O₁₄Tl₃V₅ (space group P31m, trigonal) / r²SCAN / n(Tl 6s) per atom summed over filled states 1.9 / DOS-weighted average of E − E_VBM over occupied Tl 6s states -2.15 eV / n(Tl 6p) per atom summed over filled states 0.4 / DOS-weighted average of E − E_VBM over occupied Tl 6p states -2.92 eV / n(V 3d) per atom summed over filled states 2.9 / DOS-weighted average of E − E_VBM over occupied V 3d states -3.56 eV
HgI₄InRb (space group C2/m, monoclinic) / r2SCAN+rVV10 / Vzz(Rb) -1.72 ×10²¹ V/m² / (Vxx − Vyy)/Vzz at the Rb site 0.49 / magnitude of CQ(Rb) 5.54 MHz / Rb NQR frequency ν_NQR (highest line) 2.88 MHz / Vzz(In) -1.59 ×10²¹ V/m² / (Vxx − Vyy)/Vzz at the In site 0.57
C₆H₈CdN₆O₆ (space group P2₁/c, monoclinic) / r2SCAN+rVV10 / average volume per atom 9.9 Å3/atom [experiment: volume 10.56 Å³/atom (298 K, diffraction)]
Ac₃O₈Rb₄Y (space group R3̄m, rhombohedral) / r²SCAN / n(Rb 4p) per atom summed over filled states 5.9 / DOS-weighted average of E − E_VBM over occupied Rb 4p states -10.42 eV / n(Y 4d) per atom summed over filled states 1.2 / DOS-weighted average of E − E_VBM over occupied Y 4d states -1.56 eV / n(Ac 6d) per atom summed over filled states 1.2 / DOS-weighted average of E − E_VBM over occupied Ac 6d states -1.69 eV
As₂Sn₂Sr (space group R3̄m, rhombohedral) / r2SCAN+rVV10 / B0 48 GPa
Y8Rh5C12 (space group C2/m) / r²SCAN / D(EF) 0.20 per eV per atom
KLuS₄Si (space group P2₁, monoclinic) / r²SCAN / n(K 3p) per atom summed over filled states 6.0 / DOS-weighted average of E − E_VBM over occupied K 3p states -12.87 eV / n(Lu 5d) per atom summed over filled states 1.8 / n(Lu 4f) per atom summed over filled states 14 / DOS-weighted average of E − E_VBM over occupied Lu 4f states -3.88 eV / n(Si 3p) per atom summed over filled states 2.2
HfRu2Al10 (space group Cmcm) / r²SCAN / Vzz(Hf) 11.9 ×10²¹ V/m² / (Vxx − Vyy)/Vzz at the Hf site 0.35 / magnitude of CQ(Hf) 969 MHz / Hf NQR frequency ν_NQR (highest line) 205 MHz / Vzz(Ru) 2.14 ×10²¹ V/m² / (Vxx − Vyy)/Vzz at the Ru site 0.49
Ga2AlN3 (space group Imm2) / r²SCAN / n(N 2p) per atom summed over filled states 4.4 / DOS-weighted average of E − E_VBM over occupied N 2p states -2.61 eV
Ac₂Br₂Ge (space group P3̄m1, trigonal) / r2SCAN+rVV10 / distance to the convex hull 0.0 meV atom⁻¹ / E_coh 4.65 eV per atom / mass density 6.31 g/cm3 / formation energy with SOC -1.705 eV per atom
Cu3MgCr4O12 (space group Im-3) / r2SCAN+U / average volume per atom 9.3 Å3/atom
Ti5C4O (space group C2/m) / r²SCAN / average volume per atom 10.1 Å3/atom
EuLa₂Pb₃Pt₃ (space group Amm2, orthorhombic) / r²SCAN / D(EF) 0.50 per eV per atom
Sr2AgGa3Al4 (space group P-4m2) / r²SCAN / plasma energy ħω_p 4.01 eV / square root of the mean-square Fermi velocity 7.09 ×10⁵ m/s / product of electrical resistivity ρ and carrier mean free path λ 23.3 ×10⁻¹⁶ Ω m² / minimum unscreened plasma frequency 1.89 eV / plasma frequency along the direction where it is highest 4.73 eV / product of resistivity and electron mean free path along the most favourable axis 17.4 ×10⁻¹⁶ Ω m²
Ba2AuP3 (space group P21/c) / r2SCAN+rVV10 shifted to the HSE06 gap / theoretical absorption threshold measured from the band-gap energy 0.14 eV / direct absorption edge (α = 10 μm⁻¹) 1.50 eV / direct absorption coefficient at 589 nm 34 per μm / ideal solar cell efficiency for a 0.5 μm thick absorber with direct absorption only 25.5 %
ClFeLiMoO₄ (space group P2₁/m, monoclinic) / r2SCAN+U / pressure derivative of the band gap -62.0 meV/GPa / theoretical band gap volume deformation potential 3.40 eV / theoretical rate of change of the minimum vertical gap with the natural logarithm of volume 3.37 eV / d(log moment)/d(log volume) 0.06 / bulk modulus of elasticity 54.8 GPa